First-principles data

PBE gives Cs₂HfF₆ in P-3m1 a volume of 21.1 Å³ per atom. Measurements on it find a volume of 19.65 Å³/atom (diffraction).
OFR2 predicts that Lu₅Ge₃ in P6₃/mcm has a lattice constant a of 8.192 Å and a lattice constant c of 6.142 Å. As measured, it has a = 8.24, c = 6.17 Å (hexagonal).
PBEsol predicts that Cs₂HgSe₂ in Pbam has an energy of formation of -0.87 eV per atom.
PBE0 predicts that inverse spinel MgFe₂O₄ in Imma has a calculated band gap of 3.48 eV.
B3LYP predicts that rock-salt AgF in Fm-3m has a TO phonon at Γ of 148 cm⁻¹. In the lab, it shows a zone-centre TO phonon of 176 cm⁻¹ (low temperature).
PBE predicts that TmPt₃ in Pm-3m has an energy of formation of -1.06 eV per atom. Experimentally, TmPt3 (Pm-3m) has a formation enthalpy of -364 kJ/mol (give or take 0.022, by direct synthesis calorimetry).
PET-OMATPES (a learned potential that was trained on r2SCAN), at its own relaxed structure and not DFT's gives C15 NbCo₂ in Fd-3m an energy of formation of -0.06 eV per atom. When NbCo2 (Fd-3m) is measured, the formation enthalpy is -13.7 kcal/mol (298 K).
rVV10 predicts that Ti₂InC MAX phase has an elastic constant C33 of 242 GPa, an elastic constant C44 of 84.1 GPa and an elastic constant C66 of 106 GPa.
RPBE predicts that B2 LaAg has an elastic constant C33 of 57.8 GPa, an elastic constant C44 of 20.6 GPa and an elastic constant C66 of 20.6 GPa. When LaAg (Pm-3m) is measured, the C44 is 20.9 GPa (270 K, elastic constant measurement).
r2SCAN+D3 predicts that monoclinic CdSiO₃ has a lattice constant a of 6.950 Å, a lattice constant b of 7.262 Å, a lattice constant c of 15.018 Å and a cell angle β of 94.69 degrees. In the lab, CdSiO3 (P21/c) shows a = 6.946, b = 7.256, c = 15.07 Å (on the paper's own axes).
r2SCAN predicts that BiSbTeSe2 in R3m (on the r2SCAN+D4 structure) (remark: of the electrons alone, at long wavelengths) has a refractive index of 4.50 and a birefringence of 1.19.
r2SCAN+D3 predicts that NbFeSb in F-43m has an isotropic shear modulus of 92.7 GPa, an isotropic Young's modulus of 238 GPa, an isotropic Poisson's ratio of 0.286, an elastic constant C11 of 355 GPa, an elastic constant C12 of 101 GPa and an elastic constant C13 of 101 GPa.
PBEsol gives lorándite TlAsS₂ a lattice constant a of 6.046 Å, a lattice constant b of 11.251 Å, a lattice constant c of 12.129 Å and a cell angle β of 104.64 degrees.
PBE+D3 gives half-Heusler LiZnP a volume of 14.9 Å³ per atom. As measured, it has a volume of 16.08 Å³/atom (diffraction).
BLYP gives K₂CuNbS₄ in Fddd a volume of 29.6 Å³ per atom. In experiments on it, the volume is 26.50 Å³/atom (diffraction).
BEEF-vdW gives B2 RhGa in Pm-3m a volume of 14.2 Å³ per atom. In experiments on it, the volume is 13.55 Å³/atom (diffraction).
SCAN predicts that TiAl3-type VPt₃ has a lattice constant a of 3.826 Å and a lattice constant c of 7.867 Å. When it is measured, a = 3.861, c = 7.824 Å (diffraction).
LDA predicts that C14 TiMn₂ has a lattice constant a of 4.625 Å and a lattice constant c of 7.663 Å. As measured, it has a = 4.826, c = 7.924 Å (MgZn2 type (C14)).
LDA gives M'-YTaO₄ in P2/c an energy of formation of -3.63 eV per atom. In experiments on it, the formation enthalpy is -2067 kJ/mol (M' monoclinic, powder, 298 K, oxide melt solution calorimetry with literature oxide enthalpies).
PBE+D3 gives huntite-type YAl₃(BO₃)₄ a volume of 9.1 Å³ per atom. Measurements on it find a volume of 9.03 Å³/atom (diffraction).
HSE06 predicts that BIBO (BiB₃O₆) (on the r2SCAN structure) (remark: on the structure from r²SCAN, of the electrons alone, at long wavelengths) has a refractive index of 1.79 and a birefringence of 0.162. In the lab, it shows a refractive index of 1.9518 (at 589 nm, greatest principal value).
vdW-DF-cx gives Heusler Ru2MnGa in Fm-3m a lattice constant a of 5.927 Å. In the lab, it shows a = 5.992 Å (L21, 298 K).
r2SCAN+D3 predicts that B33 HfPt in Cmcm has a lattice constant a of 3.358 Å, a lattice constant b of 10.280 Å and a lattice constant c of 4.268 Å.
r2SCAN gives D03 Mn₃Si a spin moment of Mn of 3.08 μB. Experiment gives Mn3Si (Fm-3m) an ordered moment of 0.19 μB (single crystal, for Mn, single-crystal neutron diffraction).
PBE predicts that SmPd2Al3 in P6/mmm has a lattice constant a of 5.446 Å and a lattice constant c of 4.231 Å. Measurements on it find a = 5.413, c = 4.2 Å (diffraction).
revPBE predicts that Ruddlesden-Popper Ba₃Zr₂S₇ in P4₂/mnm has an energy of formation of -1.84 eV per atom.
r2SCAN0 gives spinel CdIn2O4 in Fd-3m a volume of 13.6 Å³ per atom. Measurements on CdIn2O4 (Fd-3m) find a volume of 13.75 Å³/atom (diffraction).
OFR2 gives AlBr3 in P21/c a volume of 32.4 Å³ per atom. When AlBr3 (P21/c) is measured, the volume is 34.16 Å³/atom (293 K, diffraction).
vdW-DF-cx predicts that half-Heusler HfPdSn in F-43m has a volume of 20.7 Å³ per atom. As measured, it has a volume of 20.83 Å³/atom (diffraction).
revTPSS predicts that HgSO4 in Pmn21 has a calculated least direct gap of 1.95 eV.
revPBE gives MgCr2O4 in Cmcm an energy of formation of -1.99 eV per atom. Experimentally, MgCr2O4 (Fd-3m) has a formation enthalpy of -1782.7 kJ/mol (298 K).
LAK predicts that AgAuTe4 in P2/c has a volume of 32.9 Å³ per atom. In experiments on it, the volume is 27.81 Å³/atom (diffraction).